DFT results

Cu2ZnSnSe4 (I-42m), As substituting for Cu, 1 in 10 | DFT-HSE06 | theoretical widest gap in the density of states around EF 0.682 eV | theoretical ε(lowest unoccupied) − ε(highest occupied) 0.000 eV; vs expt.: undoped Cu2ZnSnSe4 (tetragonal, I-4): band gap 1.0 eV
Zn2Cd2S3Se (No. 3) | RS-DDH | theoretical widest gap in the density of states around EF 2.558 eV | theoretical ε(lowest unoccupied) − ε(highest occupied) 2.558 eV
brownmillerite Sr2In2O5 (Ima2) | HISS | theoretical widest gap in the density of states around EF 3.022 eV | theoretical ε(lowest unoccupied) − ε(highest occupied) 3.022 eV
3R-InAgO2, antimony atom occupying an indium lattice site, doped with 7.69% antimony | DD-PBE0 | theoretical widest gap in the density of states around EF 0.873 eV; vs expt.: undoped InAgO2 (3-layer polytype, R-3m): band gap 2.1 eV (powder, diffuse reflectance)
Ti2HfGeO8 (No. 6), neutral hydrogen at an interstitial site, supercell size: 24 atoms | DD-RSH-CAM (remark: doubtful: a hybrid seldom loses a moment, so this one has probably kept a false state from its start) | theoretical widest gap in the density of states around EF 5.057 eV | theoretical ε(lowest unoccupied) − ε(highest occupied) 0.000 eV | total spin moment per cell 0.000 μ_B | largest local spin magnetic moment μ_spin 0.345 μ_B
CsB3H3 (No. 225) | B1WC | theoretical widest gap in the density of states around EF 5.263 eV | theoretical ε(lowest unoccupied) − ε(highest occupied) 5.263 eV
AlWO4 (No. 12) | DD-r2SCANH | theoretical widest gap in the density of states around EF 2.851 eV | theoretical ε(lowest unoccupied) − ε(highest occupied) 2.851 eV
WSe2, two-dimensional crystal | HSEsol | theoretical widest gap in the density of states around EF 1.978 eV | theoretical ε(lowest unoccupied) − ε(highest occupied) 1.978 eV
AuRb4I2Cl (No. 10) | HISS | theoretical widest gap in the density of states around EF 3.935 eV | theoretical ε(lowest unoccupied) − ε(highest occupied) 3.935 eV
HgN2 (No. 12) | DFT-HSE06 | theoretical widest gap in the density of states around EF 2.950 eV | theoretical ε(lowest unoccupied) − ε(highest occupied) 2.950 eV
LaTl2P2S7 (C2/m) | DFT-r2SCAN | theoretical widest gap in the density of states around EF 2.466 eV | theoretical ε(lowest unoccupied) − ε(highest occupied) 2.466 eV
chalcopyrite GaAgSe2, molybdenum atom occupying a gallium lattice site, 1 of 10 replaced | DD-RSH-CAM (remark: doubtful) | theoretical widest gap in the density of states around EF 0.916 eV | theoretical ε(lowest unoccupied) − ε(highest occupied) 0.916 eV; vs expt.: undoped GaAgSe2 (chalcopyrite, I-42d): band gap 1.83 eV (300 K)
Al2Ga5As7 (No. 119) | DFT-HSE06 | theoretical widest gap in the density of states around EF 1.731 eV | theoretical ε(lowest unoccupied) − ε(highest occupied) 1.731 eV
Sb2S2Se (No. 166), arsenic atom occupying a selenium lattice site, 1 of 7 replaced | HSE06+D3(BJ) | theoretical widest gap in the density of states around EF 0.867 eV | theoretical ε(lowest unoccupied) − ε(highest occupied) 0.000 eV; vs expt.: Sb2S2Se (alloy, Pnma): band gap 1.42 eV (film, optical transmission)
AlGa2N3 (No. 20), neutral gallium-site vacancy (site 1 of 2), supercell size: 48 atoms | HISS | theoretical widest gap in the density of states around EF 1.725 eV | theoretical ε(lowest unoccupied) − ε(highest occupied) 1.451 eV | total spin moment per cell 3 μ_B | largest local spin magnetic moment μ_spin 0.591 μ_B; vs expt.: AlGa2N3 (alloy, P63mc): band gap 4.09 eV (film, photoluminescence peak)
Ga8Te2Se3S3 (No. 1) | GW (G0W0@r2SCAN) | theoretical widest gap in the density of states around EF 1.569 eV | theoretical ε(lowest unoccupied) − ε(highest occupied) 1.569 eV
ZrKF5 (No. 71) | DFT-HSE06 | theoretical widest gap in the density of states around EF 8.388 eV | theoretical ε(lowest unoccupied) − ε(highest occupied) 8.388 eV
K4H2ClBr (No. 10) | DFT (LDA) | theoretical widest gap in the density of states around EF 3.312 eV | theoretical ε(lowest unoccupied) − ε(highest occupied) 3.312 eV
MgHg3Se2Te2 (Pmm2), Cu substituting for Hg (next to 2 Se and 2 Te), 1 in 12 | DFT-HSE06 | theoretical widest gap in the density of states around EF 0.444 eV | theoretical ε(lowest unoccupied) − ε(highest occupied) 0.000 eV
YSeF (No. 194), tellurium atom occupying a selenium lattice site, 1 of 18 replaced | DFT-HSE06 | theoretical widest gap in the density of states around EF 2.649 eV | theoretical ε(lowest unoccupied) − ε(highest occupied) 2.649 eV
InAsO4 (No. 63) | DFT-HSE06 | theoretical widest gap in the density of states around EF 3.519 eV | theoretical ε(lowest unoccupied) − ε(highest occupied) 3.519 eV
In3AlN4 (Pm), Ti substituting for Al (site 1 of 2), 1 in 4 | DFT-HSE06 (remark: doubtful: the k-mesh, or the interpolation on it, may be too coarse) | theoretical widest gap in the density of states around EF 1.131 eV | theoretical ε(lowest unoccupied) − ε(highest occupied) 0.000 eV
Ba2Se3S (No. 1), phosphorus atom occupying a selenium lattice site (site 2 of 3), 1 of 18 replaced | WC | theoretical widest gap in the density of states around EF 0.440 eV | theoretical ε(lowest unoccupied) − ε(highest occupied) 0.440 eV
Pb7SeTe6 (No. 139), neutral lead-site vacancy (site 3 of 4), supercell size: 28 atoms | SOGGA11-X | theoretical widest gap in the density of states around EF 2.248 eV | theoretical ε(lowest unoccupied) − ε(highest occupied) 2.248 eV
m-NbLaO4, yttrium atom occupying a lanthanum lattice site, 1 of 4 replaced | DD-RSH-CAM | theoretical widest gap in the density of states around EF 6.360 eV | theoretical ε(lowest unoccupied) − ε(highest occupied) 6.360 eV; vs expt.: undoped NbLaO4 (monoclinic fergusonite, C2/c): band gap 4.35 eV (powder, UV-vis diffuse reflectance)
CrLiCs2I6 (No. 164) | DFT-HSE06 | theoretical widest gap in the density of states around EF 1.885 eV | theoretical ε(lowest unoccupied) − ε(highest occupied) 1.885 eV | largest local spin magnetic moment μ_spin 3.303 μ_B
CdLaCsTe3 (No. 63), neutral cadmium-site vacancy, supercell size: 36 atoms | AM05 | theoretical widest gap in the density of states around EF 1.047 eV | theoretical ε(lowest unoccupied) − ε(highest occupied) 1.047 eV
tetragonal perovskite HfSrO3, yttrium atom occupying a hafnium lattice site, 1 of 6 replaced | CAM-B3LYP (remark: doubtful: the cell's symmetry or starting geometry may have kept it from a lower structure) | theoretical widest gap in the density of states around EF 4.909 eV | theoretical ε(lowest unoccupied) − ε(highest occupied) 0.000 eV | largest local spin magnetic moment μ_spin 0.241 μ_B; vs expt.: undoped HfSrO3 (cubic perovskite, Pm-3m): band gap 6.1 eV
Bi2SrO6 (No. 162), gold atom occupying a bismuth lattice site, 1 of 6 replaced | GW (G0W0@r2SCAN) | theoretical widest gap in the density of states around EF 3.176 eV | theoretical ε(lowest unoccupied) − ε(highest occupied) 3.176 eV; vs expt.: undoped Bi2SrO6 (P-31m): optical gap 1.93 eV (diffuse reflectance)
AlGa5P6 (No. 115), magnesium atom occupying a gallium lattice site (site 3 of 3), 1 of 20 replaced | DFT-HSE06 | theoretical widest gap in the density of states around EF 2.099 eV | theoretical ε(lowest unoccupied) − ε(highest occupied) 0.000 eV
wurtzite MgTe (No. 186), selenium atom occupying a magnesium lattice site, 1 of 18 replaced | DD-PBE0 | theoretical widest gap in the density of states around EF 2.372 eV | theoretical ε(lowest unoccupied) − ε(highest occupied) 2.372 eV; vs expt.: undoped MgTe (β, wurtzite, P63mc): band gap 3.49 eV (direct)
Ge7Si (No. 6) | HISS | theoretical widest gap in the density of states around EF 0.823 eV | theoretical ε(lowest unoccupied) − ε(highest occupied) 0.823 eV